Calculated properties

| Compound | Symmetry | System | experimental value | Method | Remark | Result |
|---|---|---|---|---|---|---|
| Mg14CuMnO16 | P4/mmm | ε_biax = -2.4% in the (001) plane, all other strains zero | - | rVV10 | doubtful | total magnetic moment per atom 0.2 μB per atom |
| Mo6PtAl | Pm-3 | - | - | r2SCAN+rVV10 | - | calculated band gap Eg 0.0 eV |
| MnP-type IrSi | - | - | volume = 13.99 Å³/atom (diffraction) | LDA | - | volume per atom 14 Å3/atom |
| Na3InF6 | Fm-3m | P = 20 GPa | - | GGA-PBEsol | without LO-TO splitting | maximum zone-center phonon frequency (no LO-TO splitting) 742 cm⁻¹ |
| VNbS4 | - | nanosheet, under an in-plane biaxial strain of +2% | - | GGA-PBEsol | doubtful | work function φ 6.0 eV |
| Pb2ZrTiO6 | I4/m | - | - | GGA-PBE | - | calculated smallest direct gap 2.289 eV |
| Na2TaNbO6 | R3 | - | - | GGA-PBE | - | volume per atom 12 Å3/atom |
| Cs2TaNbO6 | Fm-3m | - | - | SCAN | doubtful | directionally averaged hole effective mass (harmonic mean) 0.607 m0 |
| orthorhombic La2Ti2O7 | Cmc21 | biaxially strained by -1.5% in the (010) plane | - | GGA-PBEsol | - | frequency of the lowest Γ-point optical mode (negative values denote imaginary frequencies) 41.24 cm⁻¹ |
| PbSiGe2 | P3m1 | -2.4% uniaxial strain along [1-100] | - | GGA-PBEsol | - | volume per atom 26 Å3/atom |
| YScBN3 | P3m1 | - | - | PET-OMat-S (machine-learned potential) | without LO-TO splitting | maximum zone-center phonon frequency (no LO-TO splitting) 695 cm⁻¹ |
| Mg2Ir5NiB2 | P4/mbm | - | - | GGA-PBE | - | formation energy -0.4 eV atom⁻¹ |
| trigonal Se | - | uniaxial strain ε = +1% along [0001] | unstrained Se (trigonal, P3121): hole mass = 1.4 m_e (density-of-states) | PBE+D3(BJ) | - | directionally averaged hole effective mass (harmonic mean) 0.212 m0; strain energy 0.525 meV per atom; uniaxial stress (tension positive) 0.673 GPa |
| In2GaAlO6 | Cm | - | - | MACE-MPA-0 (machine-learned potential) | - | volume per atom 12 Å3/atom |
| ZrMoN2 | P-3m1 | P = 7.5 GPa | - | GGA-PBEsol | - | volume per atom 11 Å3/atom |
| ordered AlP0.5As0.5 | P3m1 | lattice fixed to that of Ga2PAs | - | GGA-PBE | without LO-TO splitting | maximum zone-center phonon frequency (no LO-TO splitting) 401 cm⁻¹ |
| Sn2Pb3Si3 | R3m | biaxially strained by +1% in the (0001) plane | - | PET-MAD-S 1.6 (machine-learned potential) | - | volume per atom 32 Å3/atom |
| A-type Gd2O3 | - | uniaxial strain ε = -4.5% along [1-100] | unstrained Gd2O3 (Ia-3): highest zone-centre phonon = 569 cm⁻¹ (powder, Raman) | r²SCAN | without LO-TO splitting | maximum zone-center phonon frequency (no LO-TO splitting) 493 cm⁻¹ |
| SrCaSn2O6 | Pmma | Pmma ordering, 33% unlike pairs | - | LDA | - | formation energy -2.6 eV atom⁻¹ |
| Ge3Sn | P-3m1 | - | - | SevenNet-l3i5 (machine-learned potential) | - | frequency of the lowest Γ-point optical mode (negative values denote imaginary frequencies) 33.86 cm⁻¹ |
| B2 RuAl | - | - | bulk modulus = 208 GPa | r2SCAN+rVV10 | - | bulk elastic modulus 229 GPa |
| InGa2N3 | P3m1 | +3% biaxial strain in the (0001) plane | - | PET-OMAD-S+D3(BJ) (machine-learned potential) | - | volume per atom 13 Å3/atom |
| Nd2Fe15Si2 | R-3m | - | - | GGA-PBE | - | a 8.403 Å; c-axis lattice parameter 12.61 Å |
| NaLaZr2O6 | I-42m | biaxially strained by +2% in the (001) plane | - | GGA-PBEsol | - | calculated smallest direct gap 3.447 eV |
| Re2SSe3 | P3m1 | - | - | LDA | - | DOS within ~0.2 eV of EF 0.703 states/eV per atom |
| ScTaIn2 | Cmmm | - | - | GGA-PBE | doubtful: it includes the strain energy of another functional's geometry | formation energy -0.1 eV atom⁻¹ |
| Pb4SnS3Se2 | I4mm | uniaxial strain ε = -0.5% along [100] | - | PET-OMat-S (machine-learned potential) | - | volume per atom 28 Å3/atom |
| NbRu | Cmmm | - | - | r²SCAN | doubtful: it includes the strain energy of another functional's geometry | energy relative to the CsCl-type phase 104.3 meV per atom |
| NbWGeSi3 | Amm2 | biaxially strained by +1.2% in the (100) plane | - | GGA-PBEsol | - | DOS within ~0.2 eV of EF 0.271 states/eV per atom; strain energy 6.397 meV per atom; mean in-plane stress (negative in compression) 5.860 GPa |
| Sn4C9Si3 | P3m1 | - | - | MACE-MPA-0 (machine-learned potential) | - | volume per atom 13 Å3/atom |
| Ag3Cu3N2 | P-4m2 | - | - | LDA | doubtful: it includes the strain energy of another functional's geometry | formation energy 0.5 eV atom⁻¹ |
| Zr2NSe | R-3m | - | - | SevenNet-0 (machine-learned potential) | - | formation energy -1.5 eV atom⁻¹ |